Simulation summary

When K4Hf5O12 (P-3m1) is calculated with DFT (r2SCAN), the modulus of rigidity is 66 GPa and the E-modulus is 171 GPa.

We ran DFT (r2SCAN) on CoRu3 (Cmmm) and found that its modulus of rigidity is 177 GPa and its E-modulus is 437 GPa.

When cubic Y3MgO (Pm-3m) is calculated with DFT (r2SCAN), the modulus of rigidity is 53 GPa and the E-modulus is 127 GPa.

When trigonal Li3LaAs2 (P-3m1) is calculated with r2SCAN+rVV10, the modulus of rigidity is 43 GPa and the E-modulus is 103 GPa.

We ran r2SCAN+rVV10 on monoclinic Sr2SiS4 (P2_1) and found that its modulus of rigidity is 20 GPa and its E-modulus is 52 GPa.

When tetragonal Pd8InTe2 (P4mm) is calculated with DFT (r2SCAN), the modulus of rigidity is 28 GPa and the E-modulus is 78 GPa.

We ran DFT (r2SCAN) on LiYAg2Sb2 (P-3m1) and found that its modulus of rigidity is 24 GPa and its E-modulus is 64 GPa.

We ran DFT (r2SCAN) on rhombohedral Fe8Co2Ga (R3m) and found that its modulus of rigidity is 85 GPa and its E-modulus is 221 GPa.

When monoclinic Sr2Pd (C2/m) is calculated with r2SCAN+rVV10, the modulus of rigidity is 12 GPa and the E-modulus is 31 GPa.

Experiment gives GaAs (F-43m) a shear modulus of 46.6 GPa and a Young's modulus of 117 GPa. When zinc-blende GaAs (F-43m) is calculated with DFT (r2SCAN), the modulus of rigidity is 48 GPa and the E-modulus is 117 GPa.

We ran DFT (r2SCAN) on monoclinic CrTiVS4 (Cm) and found that its modulus of rigidity is 56 GPa and its E-modulus is 136 GPa.

In the lab, Mg2SiO4 (Pnma) shows a shear modulus of 81.2 GPa (olivine, single crystal, 298 K, Hill average of single-crystal constants, resonance) and a Young's modulus of 201 GPa (orthorhombic, polycrystal, 293 K). We ran r2SCAN+U on forsterite (dimagnesium silicate) (Pnma) and found that its modulus of rigidity is 84 GPa and its E-modulus is 208 GPa.

When monoclinic Sc3Te2S2 (C2/m) is calculated with r2SCAN+rVV10, the modulus of rigidity is 38 GPa and the E-modulus is 95 GPa.

When cubic BaSrPb2O6 (Fm-3m) is calculated with DFT (r2SCAN), the modulus of rigidity is 71 GPa and the E-modulus is 178 GPa.

When cubic MgTi3N4 (Pm-3m) is calculated with DFT (r2SCAN), the modulus of rigidity is 207 GPa and the E-modulus is 495 GPa.

When tetragonal HfTiIr (I4mm) is calculated with DFT (r2SCAN), the modulus of rigidity is 84 GPa and the E-modulus is 217 GPa.

When rhombohedral CdAlSbS (R3m) is calculated with r2SCAN+rVV10, the modulus of rigidity is 24 GPa and the E-modulus is 64 GPa.

When orthorhombic Sc7Ga2Te2 (Imm2) is calculated with DFT-PBEsol, the modulus of rigidity is 41 GPa and the E-modulus is 104 GPa.

We ran DFT (r2SCAN) on rhombohedral Ti4C3O (R-3m) and found that its modulus of rigidity is 163 GPa and its E-modulus is 400 GPa.

When orthorhombic Mo2CrIr5 (Amm2) is calculated with DFT (r2SCAN), the modulus of rigidity is 185 GPa and the E-modulus is 464 GPa.

When triclinic Cu4Au3Al2 (P-1) is calculated with DFT (r2SCAN), the modulus of rigidity is 33 GPa and the E-modulus is 93 GPa.

We ran DFT (r2SCAN) on orthorhombic V2Mn3Al (Cmmm) and found that its modulus of rigidity is 85 GPa and its E-modulus is 199 GPa.

We ran DFT (r2SCAN) on rhombohedral Mn3GaVSe8 (R3m) and found that its modulus of rigidity is 20 GPa and its E-modulus is 54 GPa.

When beta-barium dihydroxide is calculated with r2SCAN+rVV10, the modulus of rigidity is 23 GPa and the E-modulus is 60 GPa.